{"compound": "MgCdB4", "space_group": "Pmma, #51", "method": "r2SCAN-L", "remark": "doubtful: it includes the strain energy of another functional's geometry", "energy relative to the Pmmm ordering [meV atom⁻¹]": 4.772}
{"compound": "GaAl3BAs5", "space_group": "R3m", "method": "DFT-r2SCAN", "ΔEf [eV atom⁻¹]": -0.3}
{"compound": "Hf3Bi2Sb", "space_group": "Cmcm, #63", "method": "MACE-MPA-0 (machine-learned potential)", "bulk modulus B [GPa]": 83}
{"compound": "InGaCdO4", "space_group": "R3m, #160", "method": "optB88-vdW", "mean atomic volume [Å3/atom]": 13}
{"compound": "Sr4As2ClBr", "space_group": "Imma, #74", "method": "OFR2", "average electron effective mass [mₑ]": 0.41}
{"compound": "pyrite PdSe2", "system": "uniaxially strained by +1% along [010]", "method": "MACE-MPA-0 (machine-learned potential)", "total energy per atom referenced to zero strain [meV atom⁻¹]": 0.316, "uniaxial stress (tension positive) [GPa]": 0.498}
{"compound": "SnPd4In", "space_group": "Cmmm, #65", "method": "DFT-r2SCAN", "density ρ [g cm⁻³]": 10.97, "average nearest-neighbor distance [Å]": 2.766, "a [Å]": 4.735, "b-axis lattice constant [Å]": 8.902, "c lattice constant [Å]": 4.732, "mean distance d_avg of the 12 nearest atoms from the Sn site [Å]": 2.905}
{"compound": "CoCuAs", "space_group": "F-43m, #216", "method": "DFT-PBEsol", "c44 [GPa]": 49.10, "VRH Poisson's ratio": 0.403, "longitudinal sound speed in the polycrystalline material [km/s]": 4.986, "transverse acoustic velocity vT in polycrystalline form [km/s]": 2.009, "θD from elastic constants [K]": 284.0}
{"compound": "Cu7In", "space_group": "Fm-3m, #225", "method": "DFT-PBEsol", "near-Fermi-level density of states (DOS, window half-width ≈ 0.2 eV) [states/eV per atom]": 0.243}
{"compound": "Si3GeS8", "space_group": "I-42m", "method": "r2SCAN+rVV10", "hole effective mass (harmonic mean over directions) [mₑ]": 0.909}
{"compound": "Sr2YScAu4Zn4", "space_group": "C2/m", "method": "DFT-PBEsol", "ΔEf [eV atom⁻¹]": -0.6}
{"compound": "Kr", "space_group": "R-3m, #166", "method": "LDA (VWN)", "computed electronic band gap [eV]": 6.8, "experiment": "Kr (Fm-3m): band gap 11.59 eV"}
{"compound": "LiS8", "space_group": "Cm", "system": "at 1.5 GPa", "method": "DFT-PBEsol", "near-Fermi-level density of states (DOS, window half-width ≈ 0.2 eV) [states/eV per atom]": 0.195}
{"compound": "ScAuGa", "space_group": "P-6m2, #187", "method": "DFT-PBEsol", "ΔEf [eV atom⁻¹]": -0.8}
{"compound": "Ca8InN4", "space_group": "R-3m, #166", "method": "PET-OMat-S (machine-learned potential)", "remark": "without LO-TO splitting", "highest optical phonon frequency at Γ [cm^-1]": 458}
{"compound": "Mg2Be2S3Te", "space_group": "Pmmm", "method": "DFT-r2SCAN", "near-Fermi-level density of states (DOS, window half-width ≈ 0.2 eV) [states/eV per atom]": 0.086}
{"compound": "Ti4VGa3", "space_group": "I4/mmm, #139", "method": "DFT-r2SCAN", "a [Å]": 4.382, "c lattice constant [Å]": 12.78, "density ρ [g cm⁻³]": 6.115, "average nearest-neighbor distance [Å]": 2.679}
{"compound": "Pd2In", "space_group": "C2/m, #12", "method": "DFT-HSE06", "lowest q = 0 optical phonon frequency ν_opt (minus sign if imaginary) [cm^-1]": 85.71}
{"compound": "TiTa7", "space_group": "P4/mmm", "system": "+2% uniaxial strain along [001]", "method": "EAM (force field)", "mean atomic volume [Å3/atom]": 18}
{"compound": "AlIn", "space_group": "Pmmn, #59", "method": "PET-OMAD-S (machine-learned potential)", "energy relative to the Pmma ordering [meV atom⁻¹]": -14.67}
{"compound": "W4Te7S", "space_group": "Pm, #6", "system": "under biaxial strain of +0.75% in the (001) plane", "method": "optB88-vdW", "near-Fermi-level density of states (DOS, window half-width ≈ 0.4 eV) [states/eV per atom]": 0.281}
{"compound": "HfNbF6", "space_group": "Fm-3m, #225", "system": "+1% equibiaxial strain in (111), other strain components zero", "method": "DFT (LDA)", "near-Fermi-level density of states (DOS, window half-width ≈ 0.2 eV) [states/eV per atom]": 1.308}
{"compound": "C36H30Se6", "space_group": "P-1, #2", "method": "DFT (LDA)", "computed smallest direct gap [eV]": 1.213}
{"compound": "CoPt3", "space_group": "Pm-3m", "system": "-0.75% uniaxial strain along [110]", "method": "BEEF-vdW", "remark": "doubtful", "near-Fermi-level density of states (DOS, window half-width ≈ 0.2 eV) [states/eV per atom]": 1.390, "mean Fermi speed [10⁵ m/s]": 3.084, "spin polarization near the Fermi level [%]": -40.13, "total energy per atom referenced to zero strain [meV atom⁻¹]": 0.661}
{"compound": "GaAlSe2", "space_group": "P-6m2, #187", "method": "DFT (LDA)", "mean atomic volume [Å3/atom]": 24}
{"compound": "Sc6YGaN8", "space_group": "C2, #5", "method": "DFT (LDA)", "computed electronic band gap [eV]": 0.2}
{"compound": "KLaI4", "space_group": "P4/mmm, #123", "method": "DFT-PBEsol", "static k value": 12}
{"compound": "CoAu2Sn2", "space_group": "P3m1", "method": "r2SCAN+SOC", "computed electronic band gap [eV]": 0.0}
{"compound": "C6H4S4", "space_group": "P-1, #2", "system": "P = 1 GPa", "method": "rVV10", "lowest q = 0 optical phonon frequency ν_opt (minus sign if imaginary) [cm^-1]": 30.01}
{"compound": "HfTi2Zn3", "space_group": "P4/mmm", "method": "PET-OMat-S (machine-learned potential)", "ΔEf [eV atom⁻¹]": -0.2}
{"compound": "TlUF6", "space_group": "R-3", "method": "SevenNet-0 (machine-learned potential)", "remark": "without LO-TO splitting", "highest optical phonon frequency at Γ [cm^-1]": 551}
{"compound": "Pb3Sn3SSe5", "space_group": "P3m1, #156", "method": "DFT-HSE06", "ΔEf [eV atom⁻¹]": -0.5}